We ran GGA-PBE on hexagonal CuRu (P-6m2) (remark: doubtful: it includes the strain energy of another functional's geometry) and found that its formation enthalpy is 0.33 eV per atom. When C15 Co2Ta (Fd-3m) (+3.6% uniaxial strain along [001]) is calculated with CHGNet 0.3.0 (machine-learned potential), the cell volume per atom is 12.8 Å³/atom. When unstrained Co2Ta (Fd-3m) is measured, the volume is 12.59 Å³/atom (diffraction). We ran DFT-LDA on VSiC2 (P3m1) (on the lattice of WSiC2) and found that its N(E) within ~0.2 eV of E_F is 0.333 states/eV per atom. When rhombohedral BAlSb2 (R3m) is calculated with GGA-PBE, the formation enthalpy is 0.30 eV per atom. We ran LDA (VWN) on tetragonal CoFeMn2 (P4/mmm) (+1% uniaxial strain along [001]) (remark: doubtful: it includes the strain energy of another functional's geometry) and found that its strain energy E_s is 1.927 meV/atom. When tetragonal LuMgKN2 (P-4m2) (at 3 GPa) is calculated with GGA-PBE, the effective mass of electrons is 0.32 m_0. When 2H-copper indium oxide is calculated with optB86b-vdW+U, the computed minimum direct energy gap is 1.142 eV. We ran GGA-PBEsol on cubic SnPdNi2 (Fm-3m) and found that its cell volume per atom is 13.6 Å³/atom. When tetragonal AlMnY (P4/nmm) is calculated with PET-OMat-S (machine-learned potential), the C44 is 20.33 GPa, the Poisson's ratio (Hill) is 0.294, the longitudinal sound velocity v_l (polycrystalline) is 4.709 km/s, the shear sound speed (polycrystalline) is 2.544 km/s and the Debye temperature from elastic constants is 309.1 K. We ran GGA-PBEsol on monoclinic titanium(IV) oxide (C2/c) and found that its Voigt–Reuss–Hill shear modulus is 9.06 GPa, its Young's modulus E in the Hill approximation is 24.53 GPa, its Poisson's ratio (Hill) is 0.354, its longitudinal sound velocity v_l (polycrystalline) is 3.845 km/s and its shear sound speed (polycrystalline) is 1.830 km/s. In the lab, TiO2 (P42/mnm) shows a Poisson's ratio of 0.28 (296 K, purity 99.6%, sample density 4.01 g/cm3) and a longitudinal speed of sound of 9.26 km/s (Voigt-Reuss-Hill average of measured elastic constants). In the lab, TiO2 (rutile, P42/mnm) shows a shear modulus of 115 GPa, a Young's modulus of 290 GPa and a transverse speed of sound of 5.04 km/s (isotropic polycrystalline average). When tetragonal PbSi9 (I-4m2) is calculated with GGA-PBE (remark: doubtful: so small a gap may close between the k-points), the computed E_gap is 0.05 eV. We ran GGA-PBE on orthorhombic Ti4Zr3N7 (Immm) (-3% biaxial strain in the (100) plane) and found that its N(E) within ~0.4 eV of E_F is 0.381 states/eV per atom, its strain energy E_s is 35.31 meV/atom and its average in-plane stress (tensile positive) is -18.09 GPa.